Computed values

* CuSbSeBr2 [Pnma]: HSE06+D3 atomic volume 23.9 A^3/atom
* TiNiNa2O4 [P2/c]: r²SCAN+U atomic volume 10.4 A^3/atom
* CoNa3O4 [P-1]: r2SCAN atomic volume 10.8 A^3/atom
* Ac2CrNiO6 [I4/mmm]: r²SCAN+U atomic volume 12.2 A^3/atom
* Li2CaMnF6 [R3]: PBE atomic volume 13.0 A^3/atom
* Na6PdI8 [Fm-3m]: r2SCAN atomic volume 34.9 A^3/atom
* Sn2Pt2Pa [P2_1/m]: r2SCAN atomic volume 22.0 A^3/atom
* orthorhombic disilver selenide: HSEsol atomic volume 19.4 A^3/atom; vs lab value: volume = 19.86 Å³/atom (290 K, diffraction)